Task: estimate the DFT (r2SCAN) result for Ga6N3PAs2 [P3m1, No. 156] (remark: doubtful: the result may have an error that comes from the set-up or the analysis).
Answer: average distance from the Ga site to its first coordination shell 2.155 Å

When MnPd (CuAuI type, P4/mmm) at ambient pressure is measured, the ordered moment is 4.4 μB (for Mn, 298 K, neutron diffraction).
Q: What does DFT (PBEsol) give for MnPd [P4/mmm, No. 123] (at a pressure of 6 GPa) (remark: not the ground state)?
A: The Fermi-surface average of v_F is 5.242 10⁵ m/s, the spin polarization near E_F is -44.13 % and the maximum site-projected spin moment is 3.676 μ_B.

Q: What does mBEEF give for TaAlF5 [Immm] (remark: doubtful: a missing or small moment may come from starting with too little spin, or none)?
A: The D(E) averaged from about 0.2 eV below to about 0.2 eV above E_F is 1.020 states/eV per atom.

Q: What does DFT (r2SCAN) give for WAs [I41md, No. 109]?
A: The D(E) averaged from about 0.2 eV below to about 0.2 eV above E_F is 0.591 states/eV per atom and the Fermi-surface average of v_F is 4.289 10⁵ m/s.

Q: What does MACE-MPA-0 (machine-learned potential) give for TiPtCo2Si4 [Pm, No. 6]?
A: The Voigt–Reuss–Hill shear modulus is 51.69 GPa, the E_VRH is 139.5 GPa, the isotropic Poisson ratio (VRH) is 0.349, the longitudinal acoustic velocity (polycrystalline average) is 5.533 km s⁻¹, the aggregate shear-wave velocity V_S is 2.664 km s⁻¹ and the θ_D from elastic constants is 374.6 K.

Q: What does hybrid DFT (HSE06) give for CsKTeF6 [P312, No. 149]?
A: The unit-cell parameter a is 6.549 Å, the unit-cell edge length c is 5.893 Å, the density is 3.138 g/cm3, the mean nearest-neighbour distance is 2.250 Å, the shortest bond length from K to its first coordination sphere is 2.666 Å and the distance from K to its farthest first-shell neighbor is 2.666 Å.

Task: estimate the DFT (r2SCAN) result for MgTa5O12 [C2, No. 5].
Answer: E_form -2.80 eV atom⁻¹

Q: What does MACE-MPA-0 (machine-learned potential) give for Ti2RuFeO6 [Cm, No. 8] (remark: doubtful: it relaxed to a cell whose proportions differ from the given one's by over 8%)?
A: The compression modulus is 106 GPa.

Q: What does SevenNet-0 (machine-learned potential) give for CaMgCo4 [F-43m, No. 216]?
A: The longitudinal acoustic velocity (polycrystalline average) is 4.827 km s⁻¹, the aggregate shear-wave velocity V_S is 2.155 km s⁻¹ and the θ_D from elastic constants is 297.4 K.

Q: What does optB88-vdW give for K2SrSb2O7 [I4/mmm, No. 139]?
A: The compression modulus is 88 GPa.

Q: What does r2SCAN+D3(BJ) give for SbTeSe4 [C2/c] (-0.75% biaxial strain in the (001) plane)?
A: The D(E) averaged from about 0.4 eV below to about 0.4 eV above E_F is 0.344 states/eV per atom, the E(ε) − E(0) is 0.812 meV per atom and the avg. in-plane stress (+ = tension) is -0.689 GPa.

Q: What does DD-RSH-CAM give for C12H8N2Se4 [P-1, No. 2]?
A: The calculated band-gap energy is 1.68 eV.

Task: estimate the r2SCAN+D3(BJ) result for NbS2H [R3m].
Answer: elastic tensor component C13 9.67 GPa, elastic tensor component C33 48.40 GPa, elastic tensor component C44 14.17 GPa and isotropic Poisson ratio (VRH) 0.237

In the lab, unstrained CuCNS (Pbca) shows a volume of 16.53 Å³/atom (diffraction).
Task: estimate the hybrid DFT (HSE06) result for beta-CuCNS [R3m] (-1.6% uniaxial strain along [11-20]).
Answer: volume 17.8 A^3/atom

Q: What does DFT (PBEsol) give for La4InSnGe4 [P4/m, No. 83]?
A: The volume is 25.4 A^3/atom.

Task: estimate the hybrid DFT (HSE06) result for B2 NiTi (at a pressure of 16 GPa).
Answer: D(E) averaged from about 0.2 eV below to about 0.2 eV above E_F 0.703 states/eV per atom and Fermi-surface average of v_F 5.949 10⁵ m/s

Task: estimate the BEEF-vdW result for Li4Nb4SO7 [Cm] (+1.5% biaxial strain in the (001) plane).
Answer: calculated band-gap energy 1.38 eV

Task: estimate the DFT (PBEsol) result for K4Pt2Te3Se [Cm, No. 8] ((100) biaxial strain, ε_∥ = +1.6%, ε_⊥ = 0).
Answer: hole effective mass (harmonic mean over directions) 1.457 mₑ, E(ε) − E(0) 3.510 meV per atom and avg. in-plane stress (+ = tension) 1.143 GPa

Task: estimate the DFT (PBEsol) result for TiWAl6 [C2/m, No. 12].
Answer: E_form -0.29 eV atom⁻¹

Q: What does r2SCAN+D3(BJ) give for alpha-tetrathiafulvalene (C6H4S4) ((001) biaxial strain, ε_∥ = +1.5%, ε_⊥ = 0) (remark: doubtful)?
A: The effective mass of electrons is 1.41 mₑ.

Task: estimate the DFT (PBEsol) result for Ag5Zn4Al [P4/mmm].
Answer: lowest zone-center optical phonon frequency (negative if imaginary) 48.62 cm-1

Q: What does DFT (r2SCAN) give for GaB2NAs2 [P3m1, No. 156]?
A: The calculated band-gap energy is 0.26 eV.

Q: What does r2SCAN+SOC give for Be2Sn2P3As [C2, No. 5]?
A: The calculated min. direct gap is 1.227 eV.

Q: What does PET-OMat-S (machine-learned potential) give for PtZnPb2O6 [R3, No. 146]?
A: The Voigt–Reuss–Hill shear modulus is 14.25 GPa, the E_VRH is 39.51 GPa, the elastic tensor component C11 is 152.8 GPa, the elastic tensor component C12 is 72.05 GPa, the elastic tensor component C13 is 26.38 GPa and the elastic tensor component C33 is 54.50 GPa.

Experiment gives MoSe2 (2H, P63/mmc) at ambient pressure a band gap of 1.1 eV (bulk, indirect).
Q: What does DD-PBE0 give for MoSe2 [P-6m2, No. 187] (at a pressure of 1 GPa)?
A: The calculated band-gap energy is 1.25 eV.

Q: What does GAM give for AgBC4N4 [P-43m, No. 215] (under biaxial strain of -0.8% in the (001) plane)?
A: The strong-absorption onset (α = 10 μm⁻¹) is 4.713 eV, the 589 nm reflectivity is 6.282 %, the index of refraction at 589 nm is 1.669, the extinction coefficient at 589 nm is 0.000, the index of refraction at 193 nm is 2.006 and the extinction coefficient at 193 nm is 0.014.

Q: What does r2SCAN+rVV10 give for Pt2NiPdS8 [P-1, No. 2]?
A: The volume is 17.7 A^3/atom.

Q: What does DFT (PBEsol) give for Ti2CrIr2CuGa2 [P-4m2] (+0.5% uniaxial strain along [100])?
A: The volume is 13.7 A^3/atom.

Task: estimate the WC result for RhSn [C2/m, No. 12].
Answer: calculated band-gap energy 0.00 eV

Task: estimate the DFT (PBEsol) result for MnPd5Si [P4/mmm, No. 123] (under biaxial strain of +1.2% in the (001) plane).
Answer: unit-cell parameter a 3.938 Å, unit-cell edge length c 6.665 Å, density 9.881 g/cm3, mean nearest-neighbour distance 2.517 Å, shortest bond length from Si to its first coordination sphere 2.424 Å and distance from Si to its farthest first-shell neighbor 2.424 Å

Q: What does DFT (PBEsol) give for In2Cu3SnSb3 [Cm] (+3% uniaxial strain along [010])?
A: The calculated band-gap energy is 0.00 eV.

Measurements on SnSe (orthorhombic GeS type, Pnma) find a band gap of 0.9 eV.
Task: estimate the hybrid DFT (HSE06) result for SnSe [P21/m, No. 11].
Answer: calculated band-gap energy 0.95 eV